First-principles data

We ran r2SCAN meta-GGA on AuSbS2 in #12 (at 1 GPa) and found that its calculated bandgap is 0.00 eV.

When ScGa2AlO6 in #8 is calculated with DFT (PBE), the calculated bandgap is 3.06 eV.

When NaAuRe2O8 in I-4 (at 4.5 GPa) is calculated with BLYP, the calculated bandgap is 1.06 eV.

When zincblende GaAs in #216 is calculated with HSE06 hybrid DFT, the calculated bandgap is 1.14 eV. Experimentally, GaAs (F-43m) has a band gap of 1.42 eV (300 K, bulk).

When Ni4MgGa in P-6m2 (at 10 GPa) is calculated with revPBE, the calculated bandgap is 0.00 eV.

We ran DFT (PBE) on L12 InPt3 in #221 and found that its calculated bandgap is 0.00 eV. In experiments on it, the band gap is 0 eV (Cu3Au type, a metal, no gap).

When TaMoCo6 in #123 (at 5 GPa) is calculated with DFT (PBEsol), the calculated bandgap is 0.00 eV.

We ran r2SCAN meta-GGA on half-Heusler HoNiSb and found that its calculated bandgap is 0.00 eV. Experiment gives it a band gap of 0.15 eV (thermal activation gap).

When Ga3P2As in #156 (+4.5% shear strain between [11-20] and [0001]) is calculated with GW (G0W0@PBE), the calculated bandgap is 1.51 eV.

When Hf3W3Zr2C4 in P3m1 is calculated with WC, the calculated bandgap is 0.00 eV.

When InPO4 in #62 (+2.4% uniaxial strain along [010]) is calculated with PBE0@PBE, the calculated bandgap is 5.55 eV. As measured, unstrained InPO4 (orthorhombic, Cmcm) has a band gap of 4.5 eV.

When 2H-WTe2 is calculated with rev-vdW-DF2, the calculated bandgap is 0.84 eV. Measurements on WTe2 (1T') find a band gap of 0.06 eV (monolayer, film, epitaxial, approximate, spin-orbit gap, STS and ARPES).

We ran HSE06@PBE on Ba2CaMoO6 in #225 and found that its calculated bandgap is 3.93 eV.

We ran DFT-LDA on Hg6SeS2Te3 in #157 and found that its calculated bandgap is 0.00 eV.

When CaIn in #221 is calculated with SCAN, the calculated bandgap is 0.00 eV.

When ZnSnS2 in #187 (at 1 GPa) is calculated with HSE06@PBE, the calculated bandgap is 0.93 eV.